Simulation summary

- Ge3As2P (C2/m), two-dimensional (2D) nanosheet, 1 monolayer: HSE06+D3(BJ) electron affinity 3.6 eV
- AlRbSbH (11-20) (R3m), 17.5 Å thick: sX-LDA electron affinity 2.5 eV
- CdInAsS (R3m), (11-20) surface, 12.7 Å film: GGA-PBEsol electron affinity 4.3 eV
- tin(II) sulfide (100) (I4/m), 16.6 Å thick: HSE electron affinity 3.7 eV [experimental value: SnS (orthorhombic (GeS-type, Pnma)): electron affinity = 3.78 eV ((100) face, photoemission plus optical absorption)]
- CuNaBrI (11-20) (P3m1), 8.7 Å thick: HSE electron affinity 2.3 eV
- TiCs2F4Cl2 (010) (C2/m), 3.4 Å thick: HISS+SOC electron affinity 2.8 eV
- In2Ga2Se3Te (Pm), sheet, 3 layers: vdW-DF (remark: doubtful) electron affinity 5.2 eV
- MgZnS2 (Pnma), (001) surface, 13.7 Å film: GGA-PBEsol electron affinity 3.6 eV
- Bi4Sb2S2Te7, two-dimensional (2D) nanosheet: HSE (remark: doubtful) electron affinity 4.5 eV
- Pb3Sn2Se4Te (R3m), (11-20) surface, 6.5 Å film: DFT-LDA electron affinity 4.3 eV
- ordered MgSe0.5Te0.5 (110) (I-42d), 13.1 Å thick: optB86b-vdW electron affinity 3.6 eV
- Sr2Ag2PBi (11-20) (P3m1), 6.9 Å thick: HISS electron affinity 2.7 eV
- SnSrF6 (001) (Fm-3m), 13.1 Å thick: HSE electron affinity 3.1 eV
- CaLiAs, thin film exposing the (001) face, ~8 Å thick: r²SCAN electron affinity 1.7 eV
- ordered Hf0.6Ti0.4SSe (Cm), two-dimensional (2D) nanosheet, 1 monolayer: HSE12 electron affinity 5.1 eV
- PbCs2F6 (11-20) (P-3m1), 6.4 Å thick: r²SCAN electron affinity 3.7 eV
- chromium dibromide (001) (P42/mnm), 3.7 Å thick: vdW-DF2 electron affinity 5.3 eV
- FrPbSb (C2/m), (110) surface, 8.6 Å film: GGA-PBEsol electron affinity 3.2 eV
- AuSbTe (110) (C2/c), 8.4 Å thick: HSE electron affinity 4.2 eV
- Ge3Si2C (11-20) (P3m1), 7.3 Å thick: r²SCAN electron affinity 4.7 eV
- ordered In0.8Ga0.2P0.8Sb0.2 (100) (Imm2), 6.3 Å thick: HSE electron affinity 4.5 eV
- YBiSe (P4/nmm), (100) surface, 4.2 Å film: HSE electron affinity 3.7 eV
- ordered NaCl0.8Br0.2 (110) (C2/m), 7.6 Å thick: v2-sregTM electron affinity 2.0 eV
- IrSb2 (P21/c), (010) surface, 13.1 Å film: HSE electron affinity 4.7 eV